First-principles data

crystal; space group; system; functional; remark; result; measured
Au₆AgSn₈; No. 148; As_Sn (6-fold site), 1 in 16; r2SCAN; -; "length of lattice vector a 8.084 Å; cell length c 18.96 Å; mean distance between the dopant and its 6 nearest neighbours 2.925 Å; volume change per atom -0.777 %"; -
D022 NbPd₃; -; Zn_Pd (site 2 of 2), 1 in 27; SevenNet-l3i5 (machine-learned potential); -; ΔE_sub 0.45 eV; -
Sr₃Au₄Cu₂; No. 12; Mn_Cu, 1 in 6; r2SCAN; -; "mean density of states in a window of roughly ±0.4 eV centred on EF 0.409 states/eV per atom; spin polarization near the Fermi level -6.71 %; net spin magnetization integrated over the cell 4.421 Bohr magnetons; maximum site-projected spin moment 4.316 Bohr magnetons"; -
Zr3S2Se4; P3m1; Br substituting for Se (site 4 of 4), 1 in 16; r2SCAN+D3(BJ); -; "length of lattice vector a 3.742 Å; cell length c 18.25 Å; mean distance between the dopant and its 3 nearest neighbours 2.813 Å; volume change per atom -0.115 %"; -
CoIr2Ni3GeSi5; Pmm2; -; SCAN+rVV10; -; magnetization M 0.05 μB/atom; -
(112̄0)-oriented HgZn₂S₂Se surface; No. 160; 5.9 Å film; PBEsol; -; valence band maximum below the vacuum level 5.88 eV; -
Hf₄Ti₄Ni₃Pd; No. 6; -; PBEsol; -; "mean density of states in a window of roughly ±0.4 eV centred on EF 1.012 states/eV per atom; mixing enthalpy with respect to Pnma HfTiNi and Pnma HfTiPd 3.131 meV per atom"; -
NdRu₂P₂; No. 139; -; MS-B86bl; not the ground state; "mean density of states in a window of roughly ±0.2 eV centred on EF 1.325 states/eV per atom; spin polarization near the Fermi level 71.62 %; maximum site-projected spin moment 2.950 Bohr magnetons"; -
AuCuSn₂; No. 164; -; PET-OMAD-S (machine-learned potential); -; bulk modulus B 83 GPa; -
SbTeBr; P3m1; -; MACE-MPA-0+D3(BJ) (machine-learned potential); -; bulk modulus B 22 GPa; -
Ti₃InS₆; No. 148; Tiᵢ[0], 40-atom cell, from the pure elements; PBEsol; -; defect formation energy -1.05 eV; -
sodium metathioborate (NaBS₂); No. 167; Se_S (2-fold site), 1 in 24; PBEsol+D3(BJ); doubtful: it includes the strain energy of another functional's geometry; ΔE_sub 0.96 eV; -
orthorhombic copper germanate; No. 51; 2D form, 1 layer; rMS-RPBEl; not the ground state; magnetization M 0.20 μB/atom; -
(100)-oriented FeCo₈ surface; No. 139; 11.1 Å film; PBEsol; -; γ_surf 2.97 J/m²; -
FeSi2; Cmce; Ir substituting for Si (site 2 of 2), 1 in 16; r2SCAN; doubtful; "net spin magnetization integrated over the cell 1 Bohr magnetons; maximum site-projected spin moment 1.360 Bohr magnetons"; -
Pt₅TlAs; No. 123; V_Tl[0], 28-atom cell; r2SCAN; -; "mean radial displacement of the defect's first coordination shell (positive outward) -0.089 Å; maximum atomic displacement in the host lattice 0.120 Å"; -
monoclinic nickel tungstate; -; Ti_W, 1 in 4; HSE12s; "not the ground state; doubtful"; computed widest DOS gap near the Fermi level EF 2.656 eV; NiWO4 (P2/c): optical gap 3.0 eV (from a Tauc plot that assumes an indirect gap, at room temperature, by optical absorption, on a platelet of compacted powder)
LiCu₂TaSe₃S; No. 8; -; PBEsol; -; "aggregate shear-wave velocity VS 1.590 km/s; Debye temperature from elastic constants 183.3 K"; -
ZnIn2SnAs4; I-42m; Te substituting for As, 1 in 16; BEEF-vdW; doubtful: it includes the strain energy of another functional's geometry; ΔE_sub 0.15 eV; -
Li₂OsCl₆; No. 148; Al_Os, 1 in 4; LDA; -; "mean density of states in a window of roughly ±0.4 eV centred on EF 0.373 states/eV per atom; spin polarization near the Fermi level -59.45 %; net spin magnetization integrated over the cell 6.729 Bohr magnetons; maximum site-projected spin moment 1.366 Bohr magnetons"; -
RbMgCrBr₆; No. 149; -; optPBE-vdW; -; magnetization M 0.33 μB/atom; -
MgSc₂Ir; -; slab model of the (110) surface, about 9 Å thick (on the ordered crystal's own axes); PBEsol; -; computed band-gap energy 0.00 eV; -
VSeSN₃Cl₂; No. 2; -; PET-OMat-S+D3(BJ) (machine-learned potential); -; atomic volume 18.6 Å^3/atom; -
KNaCu₂Te₂; No. 164; -; HISS; -; "computed widest DOS gap near the Fermi level EF 2.021 eV; computed ε(lowest unoccupied) − ε(highest occupied) 2.021 eV"; -